## In3AlSbN3 [Pmm2]
PET-OMAD-S (machine-learned potential) results
volume: 17.8 Å³/atom

## chalcopyrite ZnSnAs2
PET-OMat-S+D3(BJ) (machine-learned potential) results
volume: 25.3 Å³/atom
experiment: volume = 25.04 Å³/atom (diffraction)

## BaSr3Cd4In4 [Pm]
PBEsol results
volume: 28.9 Å³/atom

## Rb2LiBi [Cmcm], +1% biaxial strain in the (001) plane
PBEsol results
volume: 40.6 Å³/atom